Simulation summary

| crystal | symmetry | case | expt. | functional | remark | result |
|---|---|---|---|---|---|---|
| (100) GaAl₄Sb₅ surface | I4̄m2 | d_slab = 4.4 Å | Al0.8Ga0.2Sb (alloy, F-43m): band gap 1.49 eV (300 K, cast ingot, p-type 8.6e17 to 2.8e18 cm-3, optical) | HSE06 | - | calculated smallest valence-to-conduction band gap at the same k-point 1.989 eV |
| Cu₃PtZn | C2/c | - | - | HSE06 | - | V/N 13.1 A^3/atom |
| PdAl₆Ge₂ | P31m | - | - | PBEsol | - | lattice parameter a 6.662 Å; cell length c 3.907 Å |
| TaNO | C2/m | Pb at the Ta position (next to 4 N and 2 O), 1 out of 16 | undoped TaNO (C2/m): band gap 2.03 eV (powder, optical) | r2SCANh | - | calculated largest eigenvalue gap in the neighborhood of the Fermi level 1.561 eV; calculated energy of the lowest unoccupied state relative to the highest occupied state 1.561 eV; M_tot per cell 1 Bohr magnetons; highest spin magnetic moment among all atomic sites 0.651 Bohr magnetons |
| TaAu | P4/mmm | - | - | HSE06 | - | calculated band-gap energy 0.00 eV |
| (112̄0) ScZrSnC surface | P6̄m2 | d_slab = 6.7 Å | - | HSE06 | doubtful: it includes the strain energy of another functional's geometry | surface energy 1.86 J/m² |
| Ti₃O₄ | Fmmm | - | - | r2SCAN | - | N(E) within ~0.4 eV of EF 0.369 states/eV per atom |
| In4GeS3 | I4/mmm | (100) surface, 11.2 Å film | - | HSE06 | - | N(E) within ~0.2 eV of EF 0.188 states/eV per atom |